{"compound": "KInSe2", "space_group": "C2/c", "method": "revPBE", "volume [Å^3/atom]": 35.5, "measured": "volume = 31.17 Å³/atom (diffraction)"}
{"compound": "rock-salt lithium chloride", "space_group": "Fm-3m", "system": "with r2SCAN cell and atomic positions", "method": "QSGW with the vertex", "theoretical band gap [eV]": 9.67, "measured": "band gap = 9.33 eV"}
{"compound": "AlB2-type lutetium diboride", "space_group": "P6/mmm", "method": "LAK", "volume [Å^3/atom]": 11.3, "measured": "volume = 11.26 Å³/atom (diffraction)"}
{"compound": "vacancy-ordered double perovskite cesium tellurium iodide", "method": "LDA", "theoretical minimum vertical gap between the valence and conduction bands [eV]": 1.35}